YBiO4 (I41/a, no. 88) / HSE06+D3 / calculated E_g^dir: 2.80 eV / calculated E_g^SOC: 2.81 eV / density ρ: 7.86 g/cm³ / energy above the lowest-energy combination of other phases: 8 meV/atom
LiAlSnSiN4 (I-4, no. 82) / DFT-r2SCAN / bulk elastic modulus: 166 GPa
TaOsB(210) surface (Pnma, no. 62) / DFT-r2SCAN / E_surf: 2.33 J m⁻²
TlCaReO5 (Cmcm, no. 63) / DFT-r2SCAN / volume per atom: 16.1 A^3/atom
MgSiF6 (R-3, no. 148) / a hybrid's calculation of manganese's light (HSE06 ΔSCF on r2SCAN+U's structure, scaled to measurement) / E_em(Mn²⁺): 2.31 eV
Dion–Jacobson layered perovskite CsBa2Ta3O10 / DFT-r2SCAN / volume per atom: 15.6 A^3/atom
SrLaAlTiO6 (P4bm) / DFT-HSE06 / calculated E_g^dir: 3.42 eV
LiY5Al3 (P63/mcm, no. 193) / DFT-r2SCAN / volume per atom: 25.8 A^3/atom
AgZnF4 (P42/m, no. 84) / DFT-r2SCAN / calculated E_g^dir: 0.69 eV
MgScCrS4 (Imma, no. 74) / DFT-r2SCAN / ΔE_f: -1.63 eV per atom
tau1-Fe3Al3Si2 / DFT-r2SCAN / density ρ: 5.07 g/cm³ / energy above the lowest-energy combination of other phases: 33 meV/atom / E_coh: 4.51 eV per atom / electronic DOS g(E_F): 0.11 per eV per atom
rutile CrO2(110) surface (P42/mnm, no. 136) / RPBE / energy of hydrogen adsorption with the revised Perdew–Burke–Ernzerhof (RPBE) functional: -1.13 eV